DFT results

PET-OMat-S (machine-learned potential) run on Hf2Co3NiSi4 [P-4m2] finished: K0 = 182 GPa
Stillinger-Weber (force field) run on Zn2Hg2CdS5 [R3m, rhombohedral] finished: K0 = 81 GPa
PET-OMat-S (machine-learned potential) run on Mn4NbTi3 [C2/m, monoclinic] finished: K0 = 173 GPa
PET-MAD-S 1.6+D3(BJ) (machine-learned potential) run on chalcopyrite copper gallium sulfide finished: K0 = 82 GPa; vs expt.: bulk modulus = 96 GPa
DFT (PBEsol) run on CoCuBr2I2 [P1, triclinic] finished: K0 = 10 GPa
DFT (PBEsol) run on NbP [I41md] finished: K0 = 203 GPa; vs expt.: bulk modulus = 207 GPa (synchrotron XRD in a diamond anvil cell)
MACE-MPA-0 (machine-learned potential) run on Cd4SnS5 [I4/mmm] finished: K0 = 64 GPa
DFT (PBEsol) run on PbPd [Cmcm, orthorhombic] finished: K0 = 99 GPa